Task: estimate the r²SCAN result for hcp gold (uniaxial [11-20] strain of -1%) (remark: doubtful: the k-mesh, or the interpolation on it, may be too coarse).
Answer: lattice parameter c 4.885 Å and average strain perpendicular to the loading direction 0.354 %
Experiment gives unstrained Au (P63/mmc) a = 2.9, c = 4.88 Å (diffraction).

Q: What does HSE06 give for ZnTlAlSe3Te (P1, No. 1) ((001) in-plane biaxial strain of -1.5%)?
A: The atomic volume is 27.6 Å³/atom.

Task: estimate the r²SCAN result for RhPdZnIn (Cmm2).
Answer: calculated Eg 0.00 eV

Q: What does HSEsol give for Ca2CuO3 (Immm) (-3% uniaxial strain along [100])?
A: The calculated Eg is 0.00 eV.
Experimentally, unstrained Ca2CuO3 (Immm) has a band gap of 1.7 eV (electron spectroscopy).

Q: What does rVV10 give for SrPb2O2I2 (C2/m)?
A: The lowest zone-center optical phonon frequency (negative if imaginary) is 40.34 cm^-1.

Task: estimate the r²SCAN result for BaCaZn2Ag2 (P-3m1, No. 164).
Answer: electronic DOS in a window of about ±0.2 eV centered on the Fermi energy 0.604 states/eV per atom, directionally averaged bare plasma frequency 4.506 eV, intraband plasma energy for polarisation parallel to the basal plane 5.266 eV, ρ × λ (directional average) 15.84 10⁻¹⁶ Ω m² and in-plane ρλ product 12.22 10⁻¹⁶ Ω m²

Task: estimate the PBEsol+DMFT result for SrPdCl6 (R-3m).
Answer: largest long-lived d-shell local moment in the paramagnetic state 0.026 μ_B and maximum short-time (τ = 0) d-shell moment 1.065 μ_B

Q: What does GGA-PBEsol give for lithium peroxide (P42/mnm, No. 136) (under an applied pressure of 6 GPa) (remark: doubtful: two programs disagree under PBEsol)?
A: The lowest zone-center optical phonon frequency (negative if imaginary) is 24.35 cm^-1.